First-principles data

willemite-II silicon nitride, O_N, 1 out of 16 / r²SCAN+rVV10 (remark: doubtful: it includes the strain energy of another functional's geometry) / substitution energy 1.26 eV
In4P3As (#160), Sn_In (site 3 of 4), 1 out of 16 / DFT (PBE) / calculated gap between filled and empty levels 0.000 eV
HfTi3O8 (Immm) / PBEsol0 / calculated band gap 4.28 eV
As4S2Se2BrCl3 (#6) / PBE+D3(BJ) / volume 23.3 Å³ per atom
Sb6SeTe8 (#8), V_Te⁰ (site 4 of 5), 30 atoms per supercell / r²SCAN+D3(BJ) / mean outward shift of the defect site's first shell of neighbours -0.072 Å / largest shift of a host atom 0.304 Å
bismuthinite (bismuth(III) sulfide), 2D sheet, 2L / r²SCAN+D3(BJ) / mean electron mass 0.28 electron masses
In2GaTe2Se (#156), V_In⁰ (next to 6 Te), 24 atoms per supercell / DFT (PBEsol) / density of states within about 0.4 eV of the Fermi level 0.380 states/eV per atom
YAl3P4 (#8) / MACE-MPA-0 (machine-learned potential) / energy of formation -0.64 eV per atom
NbSiC2 (10-10) surface (#186), 13.9 Å thick film / DFT (PBEsol) / mean distance to the nearest neighbour 1.921 Å / distance between the film's outermost nuclei 12.78 Å / shortest distance between two atoms 1.839 Å
CrCS (1 0 0) surface (#31), 5.8 Å thick film / DFT (PBEsol) (remark: doubtful: the cells may differ in a second way, such as a distortion that only some of them made, so their differences needn't come from the stated change) / distance between the film's outermost nuclei 5.045 Å
YSc2AlN4 (#5), Ge_Al (site 2 of 2), with 25% germanium / PBE+D2 / calculated widest gap near the Fermi level 0.340 eV / calculated gap between filled and empty levels 0.000 eV
TaC (tantalum monocarbide) (#216), F_i⁰, 32-atom host supercell, C-rich regime / PET-MAD-S 1.6 (machine-learned potential) / defect formation energy -1.55 eV
InAl4As4Sb (Imm2), (010) surface, 6.2 Å film / DFT-LDA / surface energy 0.83 J/m²
cubic diamond (carbon), (1 1 1) face, H-terminated 8.2 Å slab / PW91 / electron affinity 0.92 eV
HfZrB4 (#71) / DFT-LDA (remark: doubtful: it includes the strain energy of another functional's geometry) / energy of mixing from HfB2 and ZrB2 in the P6/mmm structure 0.927 meV/atom
CuCoAl2 (P4/mmm) / DFT (PBE) / density of states within about 0.4 eV of the Fermi level 0.428 states/eV per atom
K2NiAs2 (1 0 0) surface (#63), 9.6 Å thick film / DFT-LDA / surface energy 0.42 J/m²
BaBiO2Cl (Cmcm), (100) surface, 11.6 Å film / PBEsol+D3(BJ) / ionization potential 5.96 eV
GeSiO4 (0 0 1) surface (#4), 14.3 Å thick film / PBE+D3 / electron affinity 5.49 eV
Fe3Ni2 (0 1 0) surface (#69), 3.8 Å thick film / DFT (PBE) / mean distance to the nearest neighbour 2.404 Å / distance between the film's outermost nuclei 1.878 Å / shortest distance between two atoms 2.357 Å
Nb3V2N5 (Amm2) / DFT (PBEsol) / volume 9.8 Å³ per atom
MgSiO3 (magnesium metasilicate) (#12), (0 0 1) face, 11.0 Å thick film / revPBE / calculated smallest direct gap 2.782 eV [lab value: bulk MgSiO3 (enstatite, Pbca): band gap 8.8 eV (300 K, normal-incidence specular reflectance)]
TiSi (titanium monosilicide) (#65), (0 1 0) face, 6.2 Å thick film / PBE+rVV10L / work function 3.69 eV
Ti2TaVGe4Si4 (C222) / r2SCAN meta-GGA / density of states within about 0.4 eV of the Fermi level 0.321 states/eV per atom / energy of mixing from TiTaGe2Si2 and TiVGe2Si2 in the F222 structure 2.201 meV/atom
CaPbTi2O6 (#25) / SevenNet-0+D3(BJ) (machine-learned potential) / volume 13.0 Å³ per atom
WMoN2 (#25) / r²SCAN+SOC (remark: doubtful: it includes the strain energy of another functional's geometry) / energy of formation -0.27 eV per atom
InGa3As4 (Amm2), neutral As vacancy (next to 2 Ga and 2 In), 32-atom cell / DFT-LDA (remark: doubtful) / net spin moment of the cell 0.409 μB / largest spin moment on one atom 0.090 μB
LiInO2 (lithium indium oxide) (#129), with +1.5% equibiaxial strain parallel to (001) in the ordered crystal's frame / SCAN / calculated widest gap near the Fermi level 1.657 eV / calculated gap between filled and empty levels 1.657 eV [lab value: unstrained LiInO2 (tetragonal, I41/amd): band gap 4.0 eV (powder, UV-vis diffuse reflectance)]
alpha-B (R-3m) / PET-OMAD-S (machine-learned potential) / volume 7.2 Å³ per atom [lab value: volume 7.32 Å³/atom (diffraction)]
MgCdZnO3 (Cm) / DFT-LDA (remark: doubtful: it includes the strain energy of another functional's geometry) / energy of formation -1.80 eV per atom
Al3GaO6 (#8), V_O⁰ (site 2 of 6), 40 atoms per supercell / r2SCAN meta-GGA / calculated widest gap near the Fermi level 3.536 eV / calculated gap between filled and empty levels 3.536 eV [lab value: Al3GaO6 (alloy, R-3c): band gap 7.88 eV (film, XPS energy-loss onset)]
SnSi3 (P3m1) / r2SCAN meta-GGA / calculated smallest direct gap 0.285 eV